[HSE06 hybrid DFT] Pb2Te3O8 (space group Cmcm): calculated direct gap Eg^dir = 4.09 eV
[r2SCAN meta-GGA] ordered In0.75Al0.25P (space group I-42m): calculated direct gap Eg^dir = 1.66 eV; vs expt.: In0.75Al0.25P (alloy, P63mc): band gap = 2.05 eV (nanostructure, 300 K, cathodoluminescence)
[HSE06 hybrid DFT] Ag2BiGa2Al7S16 (space group C2): calculated direct gap Eg^dir = 2.33 eV, calculated SOC-corrected band gap = 1.45 eV, ρ = 3.30 g/cm3, E_hull (compound itself excluded from the hull) = 70 meV atom⁻¹
[HSE06 hybrid DFT] La7Ga16TaO36 (space group P1): calculated direct gap Eg^dir = 2.40 eV
[HSE06 hybrid DFT] GeC6As2H18Cl4 (space group P2_1/c): calculated direct gap Eg^dir = 4.00 eV
[HSE06 hybrid DFT] Sr3Fe3SbSi2O14 (space group P321): calculated direct gap Eg^dir = 4.39 eV, ρ = 4.45 g/cm3, E_hull (compound itself excluded from the hull) = -13 meV atom⁻¹
[HSE06 hybrid DFT] orthorhombic palladium diselenide (space group Pbca): calculated direct gap Eg^dir = 1.24 eV
[HSE06 hybrid DFT] Ba3NiO4 (space group R-3c): calculated direct gap Eg^dir = 3.62 eV
[HSE06 hybrid DFT] Tl8PbSnTe6 (space group I4/m): calculated direct gap Eg^dir = 0.31 eV, calculated SOC-corrected band gap = 0.00 eV
[HSE06 hybrid DFT] HgIn4Te2Se (space group Cm): calculated direct gap Eg^dir = 1.00 eV, calculated SOC-corrected band gap = 0.80 eV
[HSE06 hybrid DFT] AgMgGaTe3 (space group Cm): calculated direct gap Eg^dir = 1.05 eV, calculated SOC-corrected band gap = 0.93 eV
[HSE06 hybrid DFT] Na(O2)2 (space group P2/m): calculated direct gap Eg^dir = 1.57 eV, ρ = 1.75 g/cm3, E_hull (compound itself excluded from the hull) = 46 meV atom⁻¹
[HSE06 hybrid DFT] inverse perovskite Ba3GeO (space group Pnma): calculated direct gap Eg^dir = 0.60 eV, calculated SOC-corrected band gap = 0.59 eV; vs expt.: optical gap = 0.58 eV (at an unstated temperature, by diffuse reflectance, on a polycrystal), band gap = 0.58 eV (orthorhombic inverse perovskite, ceramic, 300 K, diffuse reflectance)
[HSE06 hybrid DFT] ordered Ge0.5Si0.5O2 (space group P3_121): calculated direct gap Eg^dir = 6.61 eV
[HSE06 hybrid DFT] LaMn3Rh4O12 (space group Im-3): calculated direct gap Eg^dir = 2.44 eV, ρ = 7.17 g/cm3, E_hull (compound itself excluded from the hull) = -14 meV atom⁻¹
[HSE06 hybrid DFT] Zr3SnO8 (space group P-43m): calculated direct gap Eg^dir = 5.83 eV, calculated SOC-corrected band gap = 5.77 eV
[HSE06 hybrid DFT] KLi2BN2 (space group I4/mmm): calculated direct gap Eg^dir = 4.96 eV
[HSE06 hybrid DFT] Ho2MgTe4 (space group Fd-3m) (remark: 4f levels left out): calculated direct gap Eg^dir = 1.29 eV, calculated SOC-corrected band gap = 0.99 eV
[HSE06 hybrid DFT] Sr3(BO3)2 (space group C2/m): calculated direct gap Eg^dir = 5.14 eV
[HSE06 hybrid DFT] La5Si3O13 (space group P63/m): calculated direct gap Eg^dir = 0.84 eV
[HSE06 hybrid DFT] barium tetragermanate-type BaSi4O9 (space group P321): calculated direct gap Eg^dir = 6.45 eV
[HSE06 hybrid DFT] Li2ZnSiTe4 (space group I-42m): calculated direct gap Eg^dir = 1.84 eV, calculated SOC-corrected band gap = 1.59 eV, ρ = 4.44 g/cm3, E_hull (compound itself excluded from the hull) = 24 meV atom⁻¹
[HSE06 hybrid DFT] Sr2GaSe4 (space group P2_1/c): calculated direct gap Eg^dir = 1.67 eV, calculated SOC-corrected band gap = 1.65 eV
[HSE06 hybrid DFT] BaGeS3 (space group P2_1/c): calculated direct gap Eg^dir = 3.62 eV
[HSE06 hybrid DFT] CrBrCl2 (space group C2/m): calculated direct gap Eg^dir = 3.49 eV
[HSE06 hybrid DFT] Ba4VN4 (space group P-1): calculated direct gap Eg^dir = 0.52 eV
[HSE06 hybrid DFT] SrMg2P2 (space group P-3m1): calculated direct gap Eg^dir = 2.99 eV, calculated SOC-corrected band gap = 2.09 eV, ρ = 2.85 g/cm3, E_hull (compound itself excluded from the hull) = -97 meV atom⁻¹
[HSE06 hybrid DFT] AlSiCN (space group P3m1), ISPIN = 1: calculated direct gap Eg^dir = 0.55 eV, ρ = 3.22 g/cm3
[HSE06 hybrid DFT] WTe7S8O32 (space group P1): calculated direct gap Eg^dir = 2.95 eV
[HSE06 hybrid DFT] CuIn2AsSe2 (space group I-4m2): calculated direct gap Eg^dir = 0.52 eV, calculated SOC-corrected band gap = 0.43 eV
[HSE06 hybrid DFT] gadolinium chromate(V) zircon: calculated direct gap Eg^dir = 1.82 eV
[HSE06 hybrid DFT] Sr2MnHfO6 (space group I4/m): calculated direct gap Eg^dir = 3.50 eV